massicot (PbO) was studied in r2SCAN, of the electrons alone, where its birefringence equals 0.173 and its refractive index equals 2.493. Experimentally, it has a size of the birefringence of 0.2 (massicot) and a refractive index of 2.61 (mineral optics). Within phonons alone in PBEsol, at 300 K, Ca3Rh4Ge4 (space group I-43m, No. 217) is found to have a mean free path of electrons at 300 K of 4.4 nm.